Computed values

CsRbHfF₆ (space group P3m1) / vdW-DF-C09 / cell volume per atom: 17.2 A^3/atom
SiGe (space group Imm2), (110) surface, 6.9 Å film, hydrogen-capped / DFT-LDA / IP: 4.43 eV
TiNbAlC (space group P-3m1), neutral interstitial C, 32-atom cell / r²SCAN / density of states N(E) averaged over approximately EF ± 0.4 eV: 0.357 states/eV per atom
wurtzite aluminum nitride, neutral vacancy on the N sublattice, 36-atom cell / RPBE / net magnetic moment of the simulation cell (spin only): 1 Bohr magnetons / largest atomic spin magnetic moment: 0.166 Bohr magnetons
2-manganese tetraphosphide(010) slab (space group P-1), 10.8 Å film / MACE-MPA-0 (machine-learned potential) / surface formation energy: 0.76 J m-2
Cu₃Ni(111) slab (space group Pm-3m), 6.1 Å film / GGA-PBEsol / nearest-neighbor distance averaged over all atoms: 2.477 Å / z_max − z_min of the slab's atomic positions: 4.066 Å / shortest nearest-neighbor distance: 2.456 Å
cubic boron arsenide(110) slab (space group F-43m), 5.1 Å film / GGA-PBEsol / work function Φ: 5.51 eV
Ta₂NbC₃(10-10) slab (space group P-3m1), 8.2 Å film / r²SCAN / density of states N(E) averaged over approximately EF ± 0.2 eV: 0.312 states/eV per atom
Li₈PbO₆ (octalithium plumbate) (space group R-3), neutral vacancy on the Li sublattice (3-fold site), 30-atom cell / vdW-DF-cx / calculated E_LUMO − E_HOMO: 0.000 eV
LuBi2O4Cl (space group P4/mmm), Ti substituting for Bi, 12.5% Ti / GGA-PBE / lattice parameter a: 3.837 Å / unit cell dimension c: 8.968 Å / doped-site bond distance d_avg, averaged over the 4 nearest neighbours: 1.938 Å / change in average atomic volume: -1.583 %
Al₂NP (space group R3m), Si replacing Al (4-fold site), 7.14% Si / r2SCAN+D4 / calculated E_LUMO − E_HOMO: 0.000 eV
InSbSeTe2 (space group R3m) / HSE06@PBE (remark: doubtful: the step to a band edge, which was taken from another method's bands, may not hold here) / calculated electronic band gap: 0.18 eV
YAl2N3 (space group Pmmm) / DFT-LDA (remark: doubtful: it includes the strain energy of another functional's geometry) / ΔEf: -1.45 eV atom⁻¹
Ga5As4Sb (space group Cm) / HSE06@PBE / calculated electronic band gap: 0.94 eV
TiGeSi (space group Fdd2), (110) surface, 10.6 Å film / optB86b-vdW / density of states N(E) averaged over approximately EF ± 0.2 eV: 0.506 states/eV per atom
SnS2 (space group I41/amd), Sb substituting for Sn, 1 in 8 / PW91 (remark: doubtful: it includes the strain energy of another functional's geometry) / substitution energy: 0.92 eV
CdZnSnGeO₆ (space group R3), neutral vacancy on the Ge sublattice, 40-atom cell / PBE+D3(BJ) / net magnetic moment of the simulation cell (spin only): 4 Bohr magnetons / largest atomic spin magnetic moment: 0.448 Bohr magnetons
KNaTe (space group Pnma) / GGA-PBEsol / cell volume per atom: 33.0 A^3/atom; vs lab value: volume 33.78 Å³/atom (diffraction)
AgCuAl₂O₄ (space group P-6m2), N replacing O (next to 3 Al and 1 Cu), 1 in 16 / GGA-PBE / net magnetic moment of the simulation cell (spin only): 1.005 Bohr magnetons / largest atomic spin magnetic moment: 0.232 Bohr magnetons
Al₄HfZrC₅ (space group R3m), neutral vacancy on the Al sublattice (site 1 of 4), 33-atom cell, from the pure elements / TPSS (remark: doubtful: it includes the strain energy of another functional's geometry) / formation enthalpy: 5.77 eV
SnGeSi₂O₈ (space group Pm) / HSE / calculated largest Eg near the Fermi energy: 4.304 eV / calculated E_LUMO − E_HOMO: 4.304 eV
PtPdSi₂ (space group Pmc2₁) / MACE-MPA-0 (machine-learned potential) / Hill shear modulus: 62.73 GPa / polycrystalline Young's modulus (Hill): 167.2 GPa
Ti₂N₂FBr, neutral vacancy on the Ti sublattice (4-fold site) in a sheet, 24-atom cell / DFT-LDA (remark: doubtful) / CBM depth below vacuum: 7.59 eV
NiAs-type chromium monotelluride(11-20) slab, 6.2 Å film / PET-OMat-S (machine-learned potential) / surface formation energy: 0.49 J m-2